monoclinic ZrO<sub>2</sub> (001), 7.8 Å thick; PBE0@PBE; theoretical VBM–CBM gap 6.56 eV; vs measured: bulk ZrO2 (P21/c): band gap = 5.5 eV
CaCd<sub>2</sub>Sb<sub>2</sub> (10-11) in P-3m1, no. 164, 14.2 Å thick; optB86b-vdW; theoretical VBM–CBM gap 0.43 eV